Simulation summary

Calculations on SO3 (P21/c) (+3% biaxial strain in the (010) plane) with rVV10 yield a volume of 14.0 Å³/atom. Experimentally, unstrained SO3 (P21/c) has a volume of 13.78 Å³/atom (diffraction).
With DFT-PBEsol, we obtain for monoclinic B3GaLuY3 (Cm) (remark: doubtful: the cell and its end members may not have kept one structure) an energy of mixing from Y3LuB4 and Y3LuGa4 in the Cm structure of 173.8 meV/atom.
With SevenNet-l3i5 (machine-learned potential), we obtain for trigonal ordered Zn0.5Hg0.5Te (P3m1) ((11-20) plane strained biaxially by -3%) an energy relative to the unstrained cell of 10.51 meV/atom and a mean in-plane stress, positive in tension of -1.612 GPa.
With DFT-r2SCAN, we obtain for YScO4 (Cm) (+2% biaxial strain in the (010) plane, other dimensions held) an energy relative to the unstrained cell of 10.75 meV/atom and a mean in-plane stress, positive in tension of 7.060 GPa.
With DFT-PBEsol, we obtain for Ca2OTe (P4/nmm) a calculated smallest direct gap of 1.731 eV.
With PBEsol+D3, we obtain for cubic BAs (F-43m) (-3% uniaxial strain along [001]) (remark: without LO-TO splitting) a highest zone-center phonon of 715 cm-1. In the lab, unstrained BAs (zinc blende, F-43m) shows a highest zone-centre phonon of 698 cm⁻¹ (single crystal, 294 K, Raman spectroscopy).
With MACE-MPA-0 (machine-learned potential), we obtain for L12 Pt3Sn (Pm-3m) (-0.5% biaxial strain in the (111) plane) a volume of 16.6 Å³/atom. Experiment gives unstrained Pt3Sn (Pm-3m) a volume of 16.00 Å³/atom (diffraction).
Calculations on trigonal AlB7P8 (P3m1) with DFT-r2SCAN yield a calculated band gap of 0.88 eV.
With r2SCAN+D3(BJ), we obtain for monoclinic SiP (silicon monophosphide) (C2/m) (uniaxially strained by -1.5% along [010]) a volume of 20.3 Å³/atom. In the lab, unstrained SiP (Cmc21) shows a volume of 20.64 Å³/atom (293 K, diffraction).
With mBEEF, we obtain for Cu3Si (Pm-3m) (on the lattice of Cu3Ge) a density of states within about 0.2 eV of the Fermi level of 0.297 states/eV per atom and a mean Fermi velocity of 9.917 10⁵ m/s.
With optB86b-vdW, we obtain for Pt2RhAl (P4/mmm) a density of states within about 0.2 eV of the Fermi level of 0.687 states/eV per atom and a mean Fermi velocity of 4.848 10⁵ m/s.
With DFT-PBEsol, we obtain for rhombohedral La4O12Ti3 (R-3) ((0001) plane strained biaxially by +1.5%) a calculated band gap of 2.87 eV. Experimentally, unstrained La4O12Ti3 (R-3) has a band gap of 3.95 eV (powder, diffuse reflectance onset).
Calculations on tetragonal Au5V (P4/mmm) with WC (remark: not the ground state; doubtful: it includes the strain energy of another functional's geometry) yield a formation energy of -0.01 eV/atom.
Calculations on tetragonal ordered In0.75Ga0.25As (P-4m2) with WC (remark: doubtful: it includes the strain energy of another functional's geometry) yield a formation energy of -0.20 eV/atom.
Calculations on tetragonal AuBa2Sr (P4/mmm) with DFT-HSE06 (remark: without LO-TO splitting) yield a highest zone-center phonon of 91 cm-1.
Calculations on trigonal Al2BP3 (P3m1) (+3% uniaxial deformation along [0001], cell otherwise fixed) with rSCAN yield an energy relative to the unstrained cell of 11.60 meV/atom and a uniaxial stress, positive in tension of 6.962 GPa.